DFT results

Experimentally, TaC (Fm-3m) has a volume of 11.04 Å³/atom (diffraction). PBEsol gives hexagonal TaC (#186) a mean atomic volume of 13.8 Å3/atom.
PBEsol+D3(BJ) gives KLaZr2O6 (I-42m) (at 3 GPa) a mean atomic volume of 13.2 Å3/atom.
PBEsol gives rhombohedral GaAlO₃ (#155) (ordered R32 structure with 29% unlike-atom pairs) a mean atomic volume of 9.2 Å3/atom.
Experimentally, CaZrO3 (Pm-3m) has a volume of 12.99 Å³/atom (diffraction). rigid-ion Morse (force field) gives tetragonal CaZrO₃ (#140) a mean atomic volume of 13.4 Å3/atom.
Experimentally, Rb (Im-3m) has a volume of 88.56 Å³/atom (90 K, diffraction). revPBE predicts that Rb (Im-3m) has a mean atomic volume of 99.3 Å3/atom.
PET-OMAD-S (machine-learned potential) predicts that trigonal Pb₂SnNb₃O₉ (#164) (-1.6% biaxial strain parallel to (0001)) has a mean atomic volume of 13.1 Å3/atom.
MACE-MPA-0 (machine-learned potential) predicts that monoclinic MgZn₃O₄ (#8) (-1.2% biaxial strain parallel to (100)) has a mean atomic volume of 12.2 Å3/atom.
PBEsol gives WMoN2 (Pmm2) a mean atomic volume of 10.1 Å3/atom.
r2SCAN+D3(BJ) gives monoclinic MgHfSi₂O₇ (#5) a mean atomic volume of 11.3 Å3/atom.
LDA predicts that hexagonal Cd₃BiPAs₂ (#187) has a mean atomic volume of 28.6 Å3/atom.
PBE predicts that TaSiC2 (P3m1) (-0.5% biaxial strain in the (10-10) plane) has a mean atomic volume of 12.3 Å3/atom.
In experiments on Si3N4 (P63/m), the volume is 10.39 Å³/atom (200 K, diffraction). PBE gives willemite-II Si3N4 (I-43d) a mean atomic volume of 9.8 Å3/atom.
Measurements on BaZnO2 (P3121) find a volume of 16.84 Å³/atom (diffraction). vdW-DF2 gives BaZnO2 (P3121) a mean atomic volume of 18.4 Å3/atom.
vdW-DF-cx gives orthorhombic RuNiAl₂ (#65) (ordered P4/mmm structure with 67% unlike-atom pairs) a mean atomic volume of 12.5 Å3/atom.
In the lab, unstrained WSe2 (P63/mmc) shows a volume of 20.15 Å³/atom (diffraction). GFN1-xTB (tight binding) predicts that 2H-WSe₂ (#194) (+1.2% biaxial strain parallel to (0001)) has a mean atomic volume of 19.2 Å3/atom.
PET-OMAD-S (machine-learned potential) predicts that tetragonal La₂ScAlO₆ (#123) (pressurized to 5 GPa) has a mean atomic volume of 11.8 Å3/atom.
PBEsol gives trigonal Ru₂PtAg (#156) (pressurized to 12 GPa) a mean atomic volume of 13.9 Å3/atom.
Experiment gives CuInSe2 (I-42d) a volume of 24.24 Å³/atom (diffraction). PBEsol gives orthorhombic CuInSe₂ (#38) a mean atomic volume of 24.9 Å3/atom.
CHGNet 0.3.0 (machine-learned potential) gives Pb3Zr2SnO9 (P4/mmm) (at 3 GPa) a mean atomic volume of 14.4 Å3/atom.
PBEsol predicts that monoclinic Pt₃Ni₅Ge₃Si₅ (#6) (+0.5% biaxial strain parallel to (001)) has a mean atomic volume of 13.6 Å3/atom.
PBE predicts that orthorhombic Cu₈SbAs₃ (#38) has a mean atomic volume of 15.0 Å3/atom.
CHGNet 0.3.0 (machine-learned potential) predicts that CaPbTi2O6 (Pmm2) (-2.25% uniaxial strain along [010]) has a mean atomic volume of 13.6 Å3/atom.
optB88-vdW gives InGaPAs (P3m1) a mean atomic volume of 25.6 Å3/atom.
In the lab, MgAg (Pm-3m) at ambient pressure shows a volume of 18.16 Å³/atom (diffraction). PBE+D3(BJ) predicts that B2 MgAg (pressurized to 8 GPa) has a mean atomic volume of 16.0 Å3/atom.